Computed values

Crystal & Space group & Case & Method & Remark & Result & measured \\
\hline
cubic potassium tantalate & - & (110) in-plane biaxial strain of +1.5% & PBEsol & - & V/N 13 Å³/atom & unstrained KTaO3 (Pm-3m): volume = 12.69 Å³/atom (298 K, diffraction) \\
Ir$_{3}$In$_{2}$Al & P4/mmm, tetragonal & - & r2SCAN+SOC & - & D(E) averaged from about 0.2 eV below to about 0.2 eV above E$_{F}$ 0.307 states/eV per atom & - \\
Ta$_{5}$V & P4/mmm, tetragonal & under uniaxial strain of -1.5% in the [110] direction & r2SCAN & without LO-TO splitting & highest phonon wavenumber at q = 0 (without LO–TO splitting) 214 cm⁻¹ & - \\
BaLiIn$_{3}$ & I$\bar{4}$m2, tetragonal & - & PBEsol & - & density ρ 5.822 g/cm^3; avg. NN distance r$_{NN}$ 3.035 Å; lattice parameter a 4.778 Å; cell length c 12.21 Å; mean distance d$_{avg}$ of the 4 nearest atoms from the Li site 2.887 Å & - \\